DFT results

At the DFT-PBE level, Zr4CoCu (#97) shows an electronic density of states near the Fermi level (within about 0.2 eV) of 1.171 states/eV per atom.
At the DFT-PBEsol level, MoNi2Sn (#225) (+0.5% (001) biaxial strain) shows an electronic density of states near the Fermi level (within about 0.2 eV) of 1.101 states/eV per atom, a Fermi velocity averaged over the Fermi surface of 2.290 10⁵ m/s, a near-E_F spin polarization of 33.71 %, a highest spin magnetic moment among all atomic sites of 0.743 Bohr magnetons, an energy relative to the unstrained structure of -0.146 meV atom⁻¹ and an average in-plane stress (tensile positive) of -0.271 GPa.
At the PBEsol+SOC level, ScTaIn2As2 (#22) shows an electronic density of states near the Fermi level (within about 0.2 eV) of 0.473 states/eV per atom.
According to WC, PtCu (#123) (pressure: 3 GPa) has an electronic density of states near the Fermi level (within about 0.2 eV) of 0.900 states/eV per atom and a Fermi velocity averaged over the Fermi surface of 3.975 10⁵ m/s.
At the DFT-r2SCAN level, TiV2 (#227) (+0.75% strain applied along the [111] axis) shows an electronic density of states near the Fermi level (within about 0.2 eV) of 2.688 states/eV per atom, an energy relative to the unstrained structure of -0.202 meV atom⁻¹ and a stress along the uniaxial loading direction (positive for tension) of -0.479 GPa.
According to DFT-PBEsol, Ni3Cu3Sn2 (#38) (+1.5% (001) biaxial strain) has an electronic density of states near the Fermi level (within about 0.2 eV) of 0.521 states/eV per atom, an energy relative to the unstrained structure of 4.095 meV atom⁻¹ and an average in-plane stress (tensile positive) of 3.411 GPa.
At the WC level, FeO (Fm-3m) shows an electronic density of states near the Fermi level (within about 0.2 eV) of 0.624 states/eV per atom, a Fermi velocity averaged over the Fermi surface of 3.123 10⁵ m/s, a near-E_F spin polarization of -98.88 % and a highest spin magnetic moment among all atomic sites of 3.408 Bohr magnetons. In experiments on it, the ordered moment is 4.03 μB (for Fe, for the composition Fe₀.₉₉O, at 8 K, by neutron diffraction, on a powder).
At the DFT-PBEsol level, MgFeO3 (R-3) shows an electronic density of states near the Fermi level (within about 0.2 eV) of 0.588 states/eV per atom, a near-E_F spin polarization of -100 % and a highest spin magnetic moment among all atomic sites of 1.615 Bohr magnetons.
According to r2SCAN+rVV10, VPtTe4 (#10) has an electronic density of states near the Fermi level (within about 0.2 eV) of 0.425 states/eV per atom, a near-E_F spin polarization of 24.59 % and a highest spin magnetic moment among all atomic sites of 1.870 Bohr magnetons.
At the SCAN level, Hf2CoNi2Si4 (#44) (pressure: 10 GPa) shows an electronic density of states near the Fermi level (within about 0.2 eV) of 0.411 states/eV per atom.
At the PBE+D3 level, Si5C3Ge2 (#8) (+2.4% strain applied along the [001] axis) shows an electronic density of states near the Fermi level (within about 0.2 eV) of 0.222 states/eV per atom.
At the DFT-PBEsol level, VS2 (#74) shows an electronic density of states near the Fermi level (within about 0.2 eV) of 0.395 states/eV per atom, a near-E_F spin polarization of 67.84 % and a highest spin magnetic moment among all atomic sites of 0.886 Bohr magnetons.
According to AM05, PdAu (#166) (remark: doubtful) has an electronic density of states near the Fermi level (within about 0.2 eV) of 0.621 states/eV per atom.
According to optB86b-vdW, beta-brass (CuZn) (Pm-3m) has an electronic density of states near the Fermi level (within about 0.2 eV) of 0.248 states/eV per atom.
According to DFT-PBEsol, SrYCo4C4 (#22) (-1% (001) biaxial strain) has an electronic density of states near the Fermi level (within about 0.2 eV) of 0.687 states/eV per atom, an energy relative to the unstrained structure of 2.126 meV atom⁻¹ and an average in-plane stress (tensile positive) of -2.955 GPa.
At the DFT-PBEsol level, NbCu (#187) shows an electronic density of states near the Fermi level (within about 0.2 eV) of 0.785 states/eV per atom and a Fermi velocity averaged over the Fermi surface of 5.100 10⁵ m/s.